Q: What does TASK give for tetragonal HfZr<sub>2</sub>NbO<sub>8</sub> (I4/mmm, No. 139) (remark: doubtful: a missing or small moment may come from starting with too little spin, or none)?
A: The density of states within about 0.4 eV of the Fermi level is 0.400 states/eV per atom.

Q: What does r2SCAN+SOC give for La4Zn4Al3In (Pm) (-2.25% uniaxial strain along [100])?
A: The density of states within about 0.4 eV of the Fermi level is 0.524 states/eV per atom.

In the lab, UCu2Si2 (I4/mmm) shows an ordered moment of 2 μB (for U, neutron powder diffraction).
Q: What does GGA-PBEsol give for tetragonal UCu<sub>2</sub>Si<sub>2</sub> (I4/mmm, No. 139)?
A: The density of states within about 0.4 eV of the Fermi level is 1.284 states/eV per atom and the largest spin moment on one atom is 2.008 μB.

Q: What does optPBE-vdW give for tetragonal HfZr<sub>2</sub>Zn<sub>3</sub> (I4/mmm, No. 139) (I4/mmm ordered phase, 67% dissimilar pairs)?
A: The density of states within about 0.4 eV of the Fermi level is 0.502 states/eV per atom.